Simulation summary

Q: What does GW (G0W0@PBE) give for zinc-blende GaP in F-43m?
A: The calculated band gap is 2.09 eV.
Measurements on it find a band gap of 2.24 eV (p-type).

Task: estimate the r2SCAN+rVV10 result for Au1 B2 C2 Li1 in P-3m1.
Answer: D(E) averaged from about 0.4 eV below to about 0.4 eV above E_F 0.247 states/eV per atom

Q: What does GGA-PBEsol give for rhombohedral Ni3Se2 in R32?
A: The volume per atom is 14.5 Å³ per atom.
In experiments on it, the volume is 15.22 Å³/atom (diffraction).

Q: What does r2SCAN+D3(BJ) give for an atomically thin sheet of Bi1 Sb1 Se3 (two layers, parallel, Se over Sb) (remark: doubtful)?
A: The ionization potential is 5.58 eV.

Q: What does PET-OMat-S (machine-learned potential) give for Co1 Rh1 in P4/mmm (1 + 1 superlattice)?
A: The formation energy from the elements is 0.07 eV atom⁻¹.

Q: What does GGA-PBE give for cubic LaTiO3?
A: The ρ is 6.301 g/cc, the mean nearest-neighbour distance is 2.141 Å, the unit-cell parameter a is 3.955 Å and the average nearest-neighbor distance around Ti (CN = 6) is 1.978 Å.
Measurements on it find a = 3.92 Å (diffraction).

Task: estimate the DFT-LDA result for an atomically thin sheet of Cl2 Co1 (two layers, parallel, Cl over Co).
Answer: largest single-site spin moment (m_max) 2.404 μ_B

Q: What does vdW-DF-cx give for Cd3 S1 Se1 Te1 in Cm?
A: The electron effective mass is 0.07 m_e.

Q: What does MACE-MPA-0 (machine-learned potential) give for ordered Ge0.75Sn0.25 in P3m1?
A: The volume per atom is 26.3 Å³ per atom.

Q: What does r2SCAN+rVV10 give for an atomically thin sheet of Co1 O2 (two layers, parallel, O over O)?
A: The vacuum work function is 8.10 eV.

Task: estimate the PBE+D3(BJ) result for an atomically thin sheet of Sb2 Se1 Te2 (two layers, turned 180°, Te over Se).
Answer: interlayer binding energy of the bilayer 0.236 J/m^2

Q: What does HSE03 give for an atomically thin sheet of As1 Sb1 Se2 Te1 (two layers, turned 180°, Se over Se)?
A: The calculated min. direct gap is 0.797 eV.

Q: What does HSE06 hybrid DFT give for an atomically thin sheet of C1 Ge1 (two layers, turned 180°, C over Ge)?
A: The calculated min. direct gap is 2.911 eV.

Q: What does HSE06 hybrid DFT give for a sheet of Bi2Te3 (two layers, parallel, Te over a deeper Te)?
A: The calculated band gap is 0.87 eV.

Task: estimate the r2SCAN meta-GGA result for Ti2Mo2CN3 in P3m1 (remark: doubtful: it includes the strain energy of another functional's geometry).
Answer: formation energy from the elements -0.88 eV atom⁻¹

Task: estimate the PBE+D3(BJ) result for an atomically thin sheet of S1 Se1 Ti1 (two layers, parallel, Se over S).
Answer: unit-cell parameter a 3.422 Å, mean nearest-neighbour distance 2.453 Å, vertical distance between the top and bottom atoms 9.344 Å and center-to-center interlayer distance 6.346 Å

Q: What does SevenNet-l3i5 (machine-learned potential) give for Mg1 O3 Si1 in C2/m?
A: The formation energy from the elements is -2.57 eV atom⁻¹.
Measurements on Mg1 O3 Si1 (enstatite, Pbca) find a formation enthalpy of -1548.9 kJ/mol (298 K).

Task: estimate the GGA-PBE result for Ag1 Co2 Pd1 in P-6m2 (2 + 2 superlattice).
Answer: volume per atom 14.0 Å³ per atom

Q: What does r2SCAN meta-GGA give for Ge1 Ni4 Pt1 Si2 in Pmm2 (1 + 1 superlattice) (remark: doubtful: it includes the strain energy of another functional's geometry)?
A: The formation energy from the elements is -0.23 eV atom⁻¹.

Q: What does GGA-PBEsol give for Ag1 Mo2 Pt1 in Pmm2?
A: The D(E) averaged from about 0.4 eV below to about 0.4 eV above E_F is 0.694 states/eV per atom.

Q: What does GW (G0W0@PBE) give for ordered K0.5Na0.5HO in Pm?
A: The calculated band gap is 5.62 eV.

Task: estimate the GGA-PBEsol result for fluorite-type NiSi2.
Answer: formation energy from the elements -0.45 eV atom⁻¹
As measured, it has a formation enthalpy of -20.7 kcal/mol (CaF2 type).

Q: What does GLLB-SC give for an atomically thin sheet of Br1 Ge1 I1 (two layers, turned 180°, I over Br)?
A: The calculated min. direct gap is 3.596 eV.

Task: estimate the RPBE result for an atomically thin sheet of Br1 P1 Zn2 (remark: doubtful).
Answer: ionization potential 4.22 eV